Crystal  Space group  measured  Functional  Volume [Å³/atom]
LiB2PN4  I-42m  -  DFT (r2SCAN)  7.1
TaMo3Se2S6  Pmm2  -  r2SCAN+rVV10  19.0
BTa  Cmcm  volume = 11.21 Å³/atom (diffraction)  DFT (r2SCAN)  11.2
Ni2CuGa  I4/mmm  -  DFT (r2SCAN)  11.3